DFT results

Calculations on ZrSiO₄ [F-43m] with HSE06 yield a calculated direct band gap of 6.468 eV.
With rev-vdW-DF2, we obtain for B₂NP [P-6m2] an elastic stiffness c44 of 8.95 GPa and a Poisson's ratio (Voigt–Reuss–Hill average) of 0.293.
With MACE-MPA-0 (machine-learned potential), we obtain for PdRu3Si4 [Amm2] a lowest zone-center optical phonon frequency (negative if imaginary) of 69.02 cm-1.
Calculations on BN [Fmm2] with PET-MAD-S 1.6 (machine-learned potential) (remark: doubtful: it includes the strain energy of another functional's geometry) yield a relative energy vs. the P63/mmc polymorph of -7.14 meV atom⁻¹.
Calculations on the beryllium zinc sulfide BeZn₃S₄ [P3m1] with r²SCAN yield a CBM effective mass of 0.23 m_e.
With PET-OMat-S (machine-learned potential), we obtain for Cd2HgS2Se [P3m1] a bulk modulus of 49 GPa.
Calculations on wurtzite CdSe [P63mc] with LDA yield a V/N of 27.8 Å3/atom. In experiments on CdSe (P63mc), the volume is 28.05 Å³/atom (diffraction).
Calculations on Ga₄Te₃Se [P3m1] with r²SCAN yield a harmonic average of the effective mass of holes over crystal directions of 0.254 m_e.
With revTPSS, we obtain for PbGeSTe [R3m] a harmonic average of the effective mass of holes over crystal directions of 0.144 m_e.
With SevenNet-0 (machine-learned potential), we obtain for TiMoNi2Si2 [Pmc21] a V/N of 13.0 Å3/atom.
With HSE06@PBE, we obtain for HgSiN₂ [Pna2₁] (under an applied pressure of 2.5 GPa) a calculated E_gap of 1.62 eV.
Calculations on the magnesium zinc nitride Mg₂ZnN₂ [I4/mmm] with PET-MAD-S 1.6 (machine-learned potential) yield a V/N of 11.9 Å3/atom.